With GW (G0W0@r2SCAN), we obtain for gallium aluminum nitride (Ga<sub>2</sub>Al<sub>3</sub>N<sub>5</sub>) in R3m (-3.6% biaxial strain in the (0001) plane) a calculated direct band gap of 4.682 eV. As measured, Ga2Al3N5 (alloy, P63mc) has a band gap of 5.0 eV (film, 10 K, band-edge photoluminescence peak).

Calculations on CdSiN<sub>2</sub> in I-42d with DFT (PBEsol) yield a calculated direct band gap of 2.288 eV.

With rSCAN, we obtain for sodium hydrogen selenide (NaHSe) in P2<sub>1</sub>/m a calculated direct band gap of 3.084 eV.

Calculations on Hg<sub>2</sub>Zn<sub>3</sub>S<sub>3</sub>Se<sub>2</sub> in R3m with HSE06 hybrid DFT yield a calculated direct band gap of 0.895 eV.

With DFT-LDA, we obtain for Al<sub>3</sub>N<sub>2</sub>P in I-4m2 a calculated direct band gap of 0.697 eV.

With HISS, we obtain for BaSnN2 in P4/nmm (on the lattice of BaTiN2) a calculated direct band gap of 1.718 eV.

Calculations on cadmium magnesium selenide (Cd<sub>3</sub>Mg<sub>2</sub>Se<sub>5</sub>) in R3m with r2SCANh yield a calculated direct band gap of 2.053 eV.

With GW (G0W0@r2SCAN), we obtain for magnesium zinc oxide (Mg<sub>3</sub>ZnO<sub>4</sub>) in Pm-3m (-4.5% uniaxial strain along [111]) a calculated direct band gap of 5.944 eV.

Calculations on CaAg<sub>2</sub>GeS<sub>4</sub> in I222 with HISS+SOC yield a calculated direct band gap of 2.147 eV and a reciprocal of the direction-averaged inverse hole effective mass of 0.400 m₀.

Calculations on gallium aluminum phosphide (Ga<sub>5</sub>Al<sub>3</sub>P<sub>8</sub>) in R3m with HSE06 hybrid DFT yield a calculated direct band gap of 2.627 eV and a reciprocal of the direction-averaged inverse hole effective mass of 0.317 m₀.

Calculations on Mg<sub>3</sub>Te<sub>2</sub>S in Cc with M05-2X yield a calculated direct band gap of 5.196 eV.

With optB88-vdW, we obtain for yttrium scandium oxide (Y<sub>3</sub>ScO<sub>6</sub>) in R-3 (+2% uniaxial strain along [11-20]) a calculated direct band gap of 4.615 eV.

Calculations on zinc-blende magnesium telluride (+2% uniaxial strain along [001]) with GW (G0W0@r2SCAN) yield a calculated direct band gap of 3.962 eV. In the lab, unstrained MgTe (F-43m) shows a band gap of 3.6 eV.

Calculations on CsAcTeSe in R3m (+1% uniaxial strain along [11-20]) with HISS yield a calculated direct band gap of 3.304 eV.

With HSE06 hybrid DFT, we obtain for cadmium silver tin telluride (CdAg<sub>2</sub>SnTe<sub>4</sub>) in I-42m a calculated direct band gap of 0.606 eV and a reciprocal of the direction-averaged inverse hole effective mass of 0.171 m₀.

With HSE06 hybrid DFT, we obtain for Zn<sub>2</sub>GaPN<sub>4</sub> in I-4 a calculated direct band gap of 4.461 eV and a reciprocal of the direction-averaged inverse hole effective mass of 0.965 m₀.

Calculations on InAlBAs3 in Cm with r2SCAN meta-GGA yield a calculated direct band gap of 0.809 eV.

With revM11, we obtain for SiGe in Pmma (+3% biaxial strain in the (010) plane) a calculated direct band gap of 4.805 eV.

Calculations on Rb<sub>2</sub>MgC<sub>2</sub>O<sub>6</sub> in R-3m with HSE06 hybrid DFT yield a calculated direct band gap of 6.205 eV.

With r2SCANh, we obtain for SrAgAsO4 in Cmcm (on the lattice of CaAgAsO4) a calculated direct band gap of 3.759 eV.

Calculations on Si<sub>3</sub>Ge<sub>2</sub>Sn in Imm2 with HISS yield a calculated direct band gap of 1.050 eV and a reciprocal of the direction-averaged inverse hole effective mass of 0.165 m₀.

Calculations on Ca2MgBiAs in Cmc21 with GLLB-SC yield a calculated direct band gap of 1.861 eV.

Calculations on NaYOsH6 in F-43m with DFT-LDA yield a calculated direct band gap of 2.726 eV.

With HSE06 hybrid DFT, we obtain for TlHSe in Pm a calculated direct band gap of 1.568 eV and a reciprocal of the direction-averaged inverse hole effective mass of 0.245 m₀.

With HSE06 hybrid DFT, we obtain for In4BAs3Sb2 in Cm a calculated direct band gap of 0.277 eV.

With HSE06 hybrid DFT, we obtain for wurtzite cadmium oxide in P6<sub>3</sub>mc (+4.5% biaxial strain in the (10-10) plane, other dimensions held) a calculated direct band gap of 1.016 eV, an E(ε) − E(0) of 41.59 meV per atom and a ⟨σ<sub>∥</sub>⟩ (tension positive) of 8.337 GPa. Experiment gives unstrained CdO (cubic, Fm-3m) a smallest direct gap of 2.27 eV.

Calculations on yttrium indium fluoride (YInF<sub>4</sub>) in C2/c with DD-RSH-CAM yield a calculated direct band gap of 4.968 eV.

Calculations on BaSnF6 in R-3m with HSE06 hybrid DFT yield a calculated direct band gap of 7.506 eV.

With evGW0@r2SCAN, we obtain for CdAl2S4 in R-3m a calculated direct band gap of 3.137 eV. Experiment gives CdAl2S4 (tetragonal, I-4) a band gap of 4.2 eV (approximate).

With HSE06 hybrid DFT, we obtain for NaLiCdTiO<sub>4</sub> in I-4 (-3% biaxial strain in the (001) plane) a calculated direct band gap of 5.213 eV.

Calculations on zirconium(IV) nitride (Zr<sub>3</sub>N<sub>4</sub>) in R-3m with evGW0@r2SCAN yield a calculated direct band gap of 1.680 eV. As measured, Zr3N4 (cubic Th3P4 type, I-43d) has a band gap of 1.6 eV (direct; spectroscopy combined with theory, soft X-ray spectroscopy).

Calculations on Al<sub>3</sub>PSb<sub>2</sub> in I-4m2 (-3% biaxial strain in the (001) plane) with GLLB-SC yield a calculated direct band gap of 1.576 eV.